Computed values

[HSE06] MgZn3O4 (space group I4/mmm): calculated smallest direct gap = 4.278 eV, median energy of the optical transitions = 10.28 eV; vs expt.: MgZn3O4 (alloy, P63mc): band gap = 3.83 eV (film, optical absorption)
[r2SCAN] Br₂CaClSbSr₂ (space group P4/mmm, No. 123): mean electron mass = 0.42 m_e
[PBEsol] Al₂GaIn₂N₅ (space group R3m, No. 160) (remark: doubtful): mean electronic relative permittivity = 6.636, mean lattice thermal conductivity at 300 K = 60.63 W/(m K), lattice thermal conductivity across the c axis at 300 K = 76.73 W/(m K), lattice thermal conductivity along the c axis at 300 K = 28.43 W/(m K), mean lattice thermal conductivity at 300 K with a single isotope of each element = 62.47 W/(m K), long-wavelength refractive index (mean over directions) = 2.576
[HSE03] AlCu (space group P4/mmm, No. 123) (remark: doubtful: this method may have relaxed the cell to another structure than the given one; without LO-TO splitting): top optical phonon = 240 cm-1
[HSE06] Nb5Cr (space group P4/mmm): calculated band gap = 0.0 eV
[r2SCAN] Ag2InGaTe4 (space group I-4): volume = 32 Å³/atom
[r2SCAN] Ti4CN3 (space group I4/mmm): resistivity from phonons at 300 K (in the basal plane) = 12.49 μΩ cm, resistivity from phonons at 300 K (along c) = 35.74 μΩ cm, electron-phonon coupling constant λ = 0.459, electrons' mean free path at 300 K = 6.449 nm
[PET-OMAD-S (machine-learned potential)] Li2Al (space group Cmmm): volume = 16 Å³/atom
[BEEF-vdW] Ba₄Hg (space group I4/m, No. 87): energy of formation = -0.2 eV/atom
[PBEsol+DMFT] CoInMn₂ (space group F4̄3m, No. 216), biaxially strained by -0.5% in the (111) plane (remark: not the ground state): calculated band gap = 0.0 eV
[r2SCAN] C₃Nb₂V₂ (space group R3m, No. 160): resistivity from phonons at 300 K (in the basal plane) = 78.35 μΩ cm, resistivity from phonons at 300 K (along c) = 106.3 μΩ cm, electron-phonon coupling constant λ = 0.837, electrons' mean free path at 300 K = 2.454 nm
[OFR2] Au₂In₃Sc₂Zn (space group P4̄m2, No. 115), in the Mg₃Sc₂Au₂Zn lattice: density of states within about 0.2 eV of the Fermi level = 0.470 states/eV per atom
[r²SCAN+rVV10] Mg2YRu2 (space group I4/mmm): calculated band gap = 0.0 eV
[PBEsol] Cs2TlInF6 (space group Fm-3m): calculated band gap = 3.8 eV
[HSE06] Cu₂GaSr₂ (space group Immm, No. 71) (remark: doubtful: it includes the strain energy of another functional's geometry): energy of formation = -0.2 eV/atom
[LDA] InGa2P3 (space group I-4m2), at 4 GPa: volume = 21 Å³/atom